## Tl3TaS4 [#155]
r2SCAN results
volume: 34.0 Å³ per atom
experiment: Tl3TaS4 (I-43m): volume 28.20 Å³/atom (diffraction)

## LiFeF4 [#109]
r2SCAN+U results
volume: 10.7 Å³ per atom

## CeRe2SiC [#63]
r2SCAN results
volume: 16.0 Å³ per atom

## La3AlC [#221]
r2SCAN+rVV10 results
volume: 28.1 Å³ per atom

## PuMnH8 [#126]
r2SCAN results
volume: 7.1 Å³ per atom

## PbCuF6 [P-1]
PBE results
volume: 15.7 Å³ per atom

## rhombohedral yttrium oxyfluoride [#166]
r2SCAN+rVV10 results
volume: 13.0 Å³ per atom
experiment: volume 13.10 Å³/atom (diffraction)

## Fr2TlLuCl6 [#225]
HSEsol results
volume: 35.1 Å³ per atom

## Ca3La2W2O12 [#148]
PBE results
volume: 13.6 Å³ per atom

## Si2N2H3Cl13 [#1]
r2SCAN+D4 results
volume: 24.5 Å³ per atom

## CrO3 [C2/m]
r2SCAN+rVV10 results
volume: 11.9 Å³ per atom
experiment: CrO3 (Ama2): volume 14.71 Å³/atom (diffraction)

## Ba12Ho7AlO24 [#3]
HSE06 results
volume: 17.7 Å³ per atom

## SrSnCl4 [#26]
r2SCAN+rVV10 results
volume: 25.4 Å³ per atom

## K3SrGaSn3 [Cc]
r2SCAN results
volume: 35.9 Å³ per atom

## BaLaRh4P4 [#123]
r2SCAN results
volume: 18.8 Å³ per atom

## tungsten monoboride [#187], non-spin-polarized
PBE results
volume: 11.5 Å³ per atom
experiment: WB (I41/amd): volume 10.27 Å³/atom (diffraction)

## BaNi4BeAs3 [#63]
r2SCAN results
volume: 15.5 Å³ per atom

## NaAgI2 [#129]
r2SCAN results
volume: 31.0 Å³ per atom

## ScPtSi [#109]
r2SCAN results
volume: 18.1 Å³ per atom

## SrAg2As2 [#139]
r2SCAN results
volume: 22.2 Å³ per atom

## Pb4SeBr6 [#44]
r2SCAN+rVV10 results
volume: 30.6 Å³ per atom

## Ag2CuF4 [P21/c]
PBE results
volume: 14.8 Å³ per atom

## PbNdO2I [Cmcm]
PBE results
volume: 23.9 Å³ per atom

## CsGa25Ge23Te24 [#146]
r2SCAN+rVV10 results
volume: 31.9 Å³ per atom

## Sr4Mn2Ga2O11 [Cmmm]
r2SCAN results
volume: 11.9 Å³ per atom

## Ca2YInS4 [Cmmm]
HSEsol results
volume: 23.8 Å³ per atom

## Al6Si4C7N2 [#166], non-spin-polarized
r2SCAN results
volume: 10.8 Å³ per atom

## NaSrN [P42/mmc]
r2SCAN results
volume: 21.4 Å³ per atom

## CsRb3O2 [#115]
r2SCAN+rVV10 results
volume: 26.2 Å³ per atom

## KInTe2 [#140]
HSE06 results
volume: 35.4 Å³ per atom
experiment: volume 33.53 Å³/atom (diffraction)

## ScNbS2 [#194], non-spin-polarized
r2SCAN results
volume: 16.8 Å³ per atom

## BaSr2CoO5 [#140]
r2SCAN results
volume: 15.3 Å³ per atom